Simulation summary

| compound | space group | case | observed | theory | remark | result |
|---|---|---|---|---|---|---|
| Mn$_{3}$GaC | Pm$\bar{3}$m | - | volume = 11.83 Å³/atom (diffraction) | r2SCAN+rVV10 | - | volume 12 Å³/atom |
| SrZr$_{5}$O$_{11}$ | P2$_{1}$/c | - | - | r²SCAN | - | calculated least direct gap 4.88 eV |
| pyrophanite (MnTiO3) | R-3 | neutral Ti vacancy | - | r2SCAN+U | - | change of the net moment by a vacancy 2 μB |
| Bi2Te3-type In$_{2}$Te$_{3}$ | - | - | - | r2SCAN+rVV10 | - | exfoliation energy 21.4 meV/Å²; exfoliation energy without the dispersion term 6.2 meV/Å² |
| ZnTi$_{5}$N$_{6}$ | C2/m | - | - | r²SCAN | - | net magnetic moment 0.0 μB/atom |
| β-YAl3 | R-3m | - | - | r²SCAN | - | shear modulus 56 GPa; Young's modulus 135 GPa |
| Sc$_{3}$C(0001) surface | R$\bar{3}$m | - | - | r2SCAN+rVV10 | - | work function 4.0 eV |
| Bi2InS4Cl | C2/m | - | - | r2SCAN+rVV10 | - | density 6.23 g/cm³; energy above competing phases -17 meV/atom; cohesive energy 3.39 eV/atom |
| Lu4BiP3 | I4/mmm | - | - | r2SCAN+rVV10 | - | shear modulus 62 GPa; Young's modulus 149 GPa |
| AgCdAlTe$_{3}$ | Cc | - | - | r²SCAN | - | formation energy -0.5 eV/atom |
| Er$_{4}$GeTe$_{3}$ | Pm$\bar{3}$m | - | - | r2SCAN+rVV10 | - | volume 27 Å³/atom |
| V$_{5}$Ge$_{3}$(112) surface | I4/mcm | - | - | r2SCAN+rVV10 | - | work function 4.1 eV |
| ordered IrSn$_{0.0625}$Si$_{0.9375}$ | Cm | - | - | r²SCAN | - | density 13.00 g/cm³; energy above competing phases 19 meV/atom; cohesive energy 6.54 eV/atom; states at Fermi level 0.37 per eV per atom |
| Pb9TiO11 | P4 | - | - | G0W0 with spin-orbit coupling | - | calculated band gap 2.7 eV |
| Rb$_{3}$FeCl$_{5}$ | I422 | - | - | r2SCAN+U+rVV10 | the magnetic order is undecided | net magnetic moment 0.0 μB/atom |
| Cr$_{3}$AlC$_{2}$ MAX phase | - | - | - | GGA-PBEsol | - | largest atomic moment 0.55 μB; magnetisation 0.24 T; size of the spin polarisation at Fermi level 9 %; lead of parallel spins over the best other order 10 meV per magnetic atom |